Q: What does r²SCAN+rVV10 give for Re₃SnS₆Se₂ [No. 6]?
A: The calculated band gap is 0.00 eV.

Task: estimate the r2SCAN meta-GGA result for wurtzite InSb [No. 186].
Answer: a 4.625 Å, c 7.614 Å, density 5.570 g/cm3, mean nearest-neighbour distance 2.838 Å and shortest In–X distance (X any atom) 2.838 Å
Measurements on InSb (F-43m) find a density of 5.775 g/cm³ (298 K). Measurements on InSb (P63mc) find a = 4.571, c = 7.522 Å (nanostructure, X-ray diffraction).

Task: estimate the SCAN result for ordered Hf₀.₅Zr₀.₅N [No. 123] (remark: doubtful: it includes the strain energy of another functional's geometry).
Answer: formation energy from the elements -1.97 eV per atom

Task: estimate the DFT (PBEsol) result for Sr4MgTi3O10 [Cm].
Answer: mean atomic volume 14.2 Å^3/atom